PBE+D3(BJ) gives the molybdenum bromide MoBr₃ (P6₃/mcm) a lattice constant a of 6.585 angstrom, a c-axis length of 5.963 angstrom, a mass density of 4.979 g/cm3, an average nearest-neighbor distance of 2.583 angstrom, a minimum distance from Mo to its nearest neighbors of 2.583 angstrom and a longest Mo bond length in the first coordination shell of 2.583 angstrom. Measurements on it find a density of 4.89 g/cm³ (hexagonal, 298 K). GGA-PBEsol gives Be12V (I4/mmm) (-0.5% biaxial strain in the (001) plane) an average volume per atom of 8.2 Å3/atom. GGA-PBEsol gives the Fe-Co-Pt-Ni compound FeCo₃PtNi₃ (Pmm2) (uniaxially strained by -1.2% along [010]) an average volume per atom of 11.2 Å3/atom. GGA-PBE gives the cobalt palladium germanide CoPdGe₂ (P2₁) an enthalpy of formation of -0.20 eV per atom. MACE-MPA-0 (machine-learned potential) predicts that the Co-Rh compound CoRh (P6̄m2) has a bulk elastic modulus of 226 GPa. LDA predicts that ZrSn3Se5Te3 (P3m1) (remark: doubtful: the average over energy may be far from the value at the Fermi level itself, and can even change the other way) has a DOS within ~0.4 eV of EF of 0.368 states/eV per atom. PET-MAD-S 1.6 (machine-learned potential) predicts that CdHgTe2 (P-4m2) has a G_Hill of 9.30 GPa, a VRH Young's modulus of 25.80 GPa, an elastic modulus C11 of 56.29 GPa, an elastic modulus C12 of 23.56 GPa, an elastic modulus C13 of 35.12 GPa and an elastic modulus C33 of 44.33 GPa. GGA-PBEsol predicts that the magnesium lithium germanide Mg₂LiGe (F4̄3m) has an enthalpy of formation of -0.14 eV per atom. GFN1-xTB (tight binding) predicts that Si₈C₅Ge₃ (Pm) (pressurized to 20 GPa) has a DOS within ~0.4 eV of EF of 0.169 states/eV per atom. MACE-MPA-0 (machine-learned potential) predicts that the Mo-Al compound MoAl₂ (I4/mmm) (remark: doubtful: the cell is unstable against strain in DFT) has an elastic modulus C11 of 103.2 GPa, an elastic modulus C12 of 192.4 GPa, an elastic modulus C13 of 114.7 GPa, an elastic modulus C33 of 246.0 GPa and an elastic modulus C44 of 83.17 GPa. LAK gives MoCrO6 (Amm2) (+1.5% biaxial strain in the (001) plane, other dimensions held) a calculated minimum direct band gap of 2.150 eV. MACE-MPA-0 (machine-learned potential) gives monoclinic NiP₂ (remark: without LO-TO splitting) a highest phonon wavenumber at q = 0 (without LO–TO splitting) of 375 cm⁻¹. TPSS predicts that the niobium zirconium oxide NbZrO₄ (P4/mmm) (uniaxially strained by +3.6% along [110]) has a DOS within ~0.2 eV of EF of 0.702 states/eV per atom. r²SCAN predicts that the zirconium niobium aluminum carbide ZrNb₃Al₂C₂ (P3m1) (pressurized to 3 GPa) has a DOS within ~0.2 eV of EF of 0.364 states/eV per atom. GGA-PBEsol gives InGaNSb (R3m) a lowest optical-branch frequency at the BZ center (negative for an imaginary mode) of 57.03 cm⁻¹. PET-OMat-S+D3(BJ) (machine-learned potential) gives delafossite CuInO2 (R-3m) (-2% uniaxial strain along [0001]) a lowest optical-branch frequency at the BZ center (negative for an imaginary mode) of 129.2 cm⁻¹. GGA-PBEsol gives ordered LaGa₀.₅Al₀.₅O₃ (P4/mcc) an average volume per atom of 11.2 Å3/atom. GGA-PBEsol gives PbSi₃C₄ (Amm2) (Imm2-type ordering) an enthalpy of formation of 0.33 eV per atom. GGA-PBEsol predicts that ordered PbZr₀.₅Ti₀.₅O₃ (P4mm) ((001) biaxial strain, ε∥ = +2.4%, ε⊥ = 0) has an energy relative to the unstrained structure of 14.71 meV per atom and a mean in-plane stress (negative in compression) of 6.862 GPa. GGA-PBE gives Tl9Sb2AsS9 (P3m1) (+2% biaxial strain in the (11-20) plane) an average volume per atom of 30.9 Å3/atom. SevenNet-0 (machine-learned potential) gives the Li-Sn compound Li₁₃Sn₅ (P3̄m1) (pressurized to 6 GPa) an average volume per atom of 15.7 Å3/atom. When Li13Sn5 (P-3m1) at ambient pressure is measured, the volume is 18.20 Å³/atom (diffraction). GGA-PBEsol predicts that W2MoSi6 (C222) (+1% biaxial strain in the (010) plane) has an average volume per atom of 13.5 Å3/atom. LDA predicts that the titanium niobium oxide Ti₃NbO₈ (P2/m) (remark: doubtful) has a DOS within ~0.4 eV of EF of 0.331 states/eV per atom. GGA-PBEsol predicts that ScTlMo2O8 (P-3m1) has a hole effective mass (harmonic mean over directions) of 1.191 m0.